Simulation summary

At the LAK level, argyrodite Ag8GeS6 shows a cell volume per atom of 22.0 Å³ per atom. Experiment gives it a volume of 19.99 Å³/atom (diffraction).

According to revPBE, NaBaP3O9 [P212121] has a cell volume per atom of 15.6 Å³ per atom. In experiments on it, the volume is 14.02 Å³/atom (diffraction).

According to r2SCAN+D4, double perovskite Ca2AlNbO6 has a cell volume per atom of 11.0 Å³ per atom.

At the rev-vdW-DF2 level, Ba2YCu4O8 [No. 65] shows a cell volume per atom of 13.5 Å³ per atom. As measured, it has a volume of 13.49 Å³/atom (295 K, diffraction).